At the r2SCAN level, AgAuBi$_2$O$_4$ (No. 12) shows a formation energy per atom of -0.80 eV per atom.
At the HSE06 level, Gd$_3$YO$_4$F$_4$ (No. 8) shows a largest atomic spin magnetic moment of 6.936 μB and an energy of mixing ΔE$_{mix}$ (reference states: GdOF and YOF, both in space group R$\bar{3}$m) of 1.710 meV per atom.
According to PBEsol, Y$_2$Au$_3$Zn (No. 166) has a formation energy per atom of -0.60 eV per atom.
At the LAK level, diamond-cubic Ge (No. 227) shows a calculated E$_g$ of 0.76 eV.
According to HSE06, Rb$_2$TiCl$_4$Br$_2$ (No. 87) (keeping the Rb$_2$ZrCl$_4$Br$_2$ lattice) has a min. optical phonon freq. at Γ (imag. as negative) of 28.15 1/cm.
At the r2SCAN+D3(BJ)-ATM level, ordered HgSe$_{0.8}$Te$_{0.2}$ (No. 160) (+2.4% uniaxial deformation along [0001], cell otherwise fixed) shows a strain energy of 4.158 meV per atom and a stress along the uniaxial loading direction (positive for tension) of 1.820 GPa.
According to revTPSS, SnSi7 (P3m1) (+2.4% biaxial strain in the (0001) plane) has a calculated E$_g$ of 0.00 eV.
According to HSE06, Pt$_5$Mg (No. 123) has a formation energy per atom of -0.33 eV per atom.
According to GFN1-xTB (tight binding), Rh$_7$Ga (No. 225) (ε_[001] = +2.4%, uniaxial) has a min. optical phonon freq. at Γ (imag. as negative) of 102.7 1/cm.
At the RS-DDH level, GeClBr (No. 12) (at a pressure of 2 GPa) shows a calculated E$_g$^dir of 3.490 eV.
According to r2SCAN, AlSnCu (Ima2) has a V/N of 17.3 Å³/atom.
According to r2SCAN, Rb$_2$NaInI$_2$Cl$_2$ (No. 10) has a V/N of 38.8 Å³/atom.
According to HSE06, Rb$_2$YScS$_4$ (No. 164) (keeping the Cs$_2$YScS$_4$ lattice) has a calculated E$_g$ of 3.02 eV.
At the SevenNet-l3i5 (machine-learned potential) level, VPd2Pt (P4/mmm) (-2.4% biaxial strain in the (100) plane, other dimensions held) shows a strain energy of 24.49 meV per atom and an avg. in-plane stress (+ = tension) of -11.52 GPa.
At the PBEsol level, K$_4$ZnSb$_2$ (No. 166) ((10$\bar{1}$0) biaxial strain, ε$_∥$ = +2%, ε$_⊥$ = 0) shows a strain energy of 3.486 meV per atom and an avg. in-plane stress (+ = tension) of 0.640 GPa.
According to HSE06, VTa$_2$N$_3$ (No. 155) has a calculated E$_g$ of 0.00 eV.
According to HSE06, CuAl2-type FeGe$_2$ (ε_[001] = -2.4%, uniaxial) (remark: doubtful) has a strain energy of 4.930 meV per atom and a stress along the uniaxial loading direction (positive for tension) of -4.482 GPa.
According to HSE12, Ag$_2$In$_2$SeS$_3$ (No. 5) has a V/N of 25.5 Å³/atom.
According to OFR2, Zr$_2$Cu$_2$GeSiSb$_2$ (No. 115) has a near-Fermi-level density of states (DOS, window half-width ≈ 0.2 eV) of 0.204 states/eV per atom.
At the HSE06 level, NbTaCo (No. 74) (keeping the NbTaV lattice) shows a net magnetic moment μ of 0.58 μB per atom.
According to optB88-vdW, HgGeSb$_2$ (No. 166) (keeping the InGeSb$_2$ lattice) has a near-Fermi-level density of states (DOS, window half-width ≈ 0.2 eV) of 0.582 states/eV per atom and a mean Fermi speed of 9.036 10⁵ m/s.
According to PBEsol, LaPd$_4$Zn (No. 65) ((100) biaxial strain, ε$_∥$ = -4.5%, ε$_⊥$ = 0) has a calculated E$_g$ of 0.00 eV.
According to HSE06+D3(BJ), 3R-TaSe$_2$ (+4.5% shear deformation between [1$\bar{1}$00] and [11$\bar{2}$0]) has a min. optical phonon freq. at Γ (imag. as negative) of 149.8 1/cm.
At the PBEsol level, ordered Mg$_{0.5}$Zn$_{0.5}$O (No. 156) (ε$_{biax}$ = -2% in the (0001) plane) shows a strain energy of 6.765 meV per atom and an avg. in-plane stress (+ = tension) of -4.279 GPa.
At the LDA level, Cu$_2$CdSnSeTe$_3$ (No. 8) (ε_[010] = -3%, uniaxial) shows a calculated E$_g$ of 0.00 eV.
According to PBEsol, Na2CaMgAs2 (P-4m2) has a calculated E$_g$ of 0.92 eV.
According to HSE06, L12 AuAg$_3$ (remark: doubtful) has a near-Fermi-level density of states (DOS, window half-width ≈ 0.2 eV) of 0.270 states/eV per atom and a mean Fermi speed of 12.21 10⁵ m/s.
At the PBEsol level, TaMnIrRh (No. 47) shows a near-Fermi-level density of states (DOS, window half-width ≈ 0.4 eV) of 0.784 states/eV per atom, a spin polarisation near the Fermi level of -25.78 %, a highest Γ-point phonon frequency of the simulation cell of 245.6 1/cm, a largest atomic spin magnetic moment of 2.200 μB and an energy of mixing ΔE$_{mix}$ (reference states: TaMnIr$_2$ and TaMnRh$_2$, both in space group P4/mmm) of -2.954 meV per atom.
Measurements on unstrained MgV2O4 (Fd-3m) find a volume of 10.66 Å³/atom (diffraction). According to PBEsol, spinel MgV$_2$O$_4$ (ε_[001] = +1.6%, uniaxial) (remark: not the ground state) has a V/N of 10.4 Å³/atom.
According to B3LYP, AgCdGaTe$_3$ (No. 1) has a V/N of 34.3 Å³/atom.
According to PBEsol, In$_5$AlP$_6$ (No. 156) (remark: doubtful) has a static relative permittivity of 12.9.
According to PET-MAD-S 1.6 (machine-learned potential), KTaN2 (I-42d) has a VRH shear modulus G of 21.74 GPa, a Hill-averaged Young's modulus of 57.42 GPa, an elastic stiffness c11 of 105.7 GPa, an elastic stiffness c12 of 26.21 GPa, an elastic stiffness c13 of 38.53 GPa and an elastic stiffness c33 of 67.35 GPa.